DFT results

Q: What does r²SCAN-L give for tetragonal RuIrNiAl3 [P4mm, tetragonal]?
A: The formation energy is -0.81 eV per atom.

Task: estimate the DFT-HSE06 result for tetragonal KRh2P2 [I4/mmm, tetragonal].
Answer: formation energy -0.89 eV per atom

Task: estimate the optB86b-vdW result for Mo4Si2CN [P-3m1].
Answer: formation energy -0.19 eV per atom

Task: estimate the DFT-HSE06 result for Hg2Be3S3Te2 [R3m].
Answer: formation energy -0.45 eV per atom

Task: estimate the DFT-PBEsol result for tetragonal Sc2ZrIn [P4/mmm, tetragonal].
Answer: formation energy -0.28 eV per atom

Task: estimate the PET-MAD-S 1.6 (machine-learned potential) result for cubic ordered Ba0.75Sr0.25Cl2 [Pm-3m, cubic].
Answer: formation energy -2.95 eV per atom

Task: estimate the DFT-PBEsol result for zinc-blende GaP.
Answer: formation energy -0.41 eV per atom
As measured, it has a formation enthalpy of -102.5 kJ/mol (cubic, 298 K).

Task: estimate the DFT-HSE06 result for cubic Cs2NaAsCl6 [Fm-3m, cubic].
Answer: formation energy -1.55 eV per atom

Task: estimate the DFT-HSE06 result for orthorhombic LaAuOS [Cmme, orthorhombic].
Answer: formation energy -2.11 eV per atom

Task: estimate the SevenNet-l3i5 (machine-learned potential) result for SrCaCl2Br2 [P-1].
Answer: formation energy -2.32 eV per atom

Task: estimate the DFT (LDA) result for orthorhombic LiC [Immm, orthorhombic] (remark: doubtful: it includes the strain energy of another functional's geometry).
Answer: formation energy 0.08 eV per atom
In experiments on LiC (Immm), the formation enthalpy is -59.4 kJ/mol for Li2C2, or -0.1539 eV/atom (298.15 K, evaluated thermochemical table).

Task: estimate the MACE-MPA-0 (machine-learned potential) result for tetragonal BaPb2SnTe4 [P4/mmm, tetragonal].
Answer: formation energy -0.70 eV per atom

Task: estimate the optB88-vdW result for monoclinic Y6P3Te2S [C2/m, monoclinic].
Answer: formation energy -1.81 eV per atom

Q: What does DFT (LDA) give for Ca2HgZnSe4 [R3m]?
A: The formation energy is -1.06 eV per atom.

Task: estimate the DFT-PBEsol result for monoclinic PbGeSi6 [Cm, monoclinic].
Answer: formation energy 0.17 eV per atom

Q: What does vdW-DF-cx give for tetragonal Mn2Ni3Ag [P4/mmm, tetragonal] (remark: doubtful: it includes the strain energy of another functional's geometry)?
A: The formation energy is 0.09 eV per atom.

Task: estimate the optB88-vdW result for rhombohedral ordered Ga0.8Al0.2Sb [R3m, rhombohedral] (remark: doubtful: it includes the strain energy of another functional's geometry).
Answer: formation energy -0.17 eV per atom

Task: estimate the optB88-vdW result for tetragonal Pb4CdTe5 [I4/mmm, tetragonal].
Answer: formation energy -0.47 eV per atom

Task: estimate the PET-OMat-S (machine-learned potential) result for Ti3Co [Immm].
Answer: formation energy -0.21 eV per atom

Q: What does SevenNet-l3i5 (machine-learned potential) give for monoclinic La2AgIn3 [Cm, monoclinic]?
A: The formation energy is -0.52 eV per atom.

Q: What does DFT-PBEsol give for tetragonal Sr2AlO3H [I4mm, tetragonal]?
A: The formation energy is -2.51 eV per atom.

Task: estimate the DFT-r2SCAN result for trigonal K2GeSnBi2 [P3m1, trigonal].
Answer: formation energy -0.29 eV per atom

Q: What does mBEEF give for cubic Ag4LaY [F-43m, cubic]?
A: The formation energy is -0.24 eV per atom.

Q: What does PET-OMAD-S (machine-learned potential) give for tetragonal TiNb2Mo5 [I4/mmm, tetragonal]?
A: The formation energy is -0.10 eV per atom.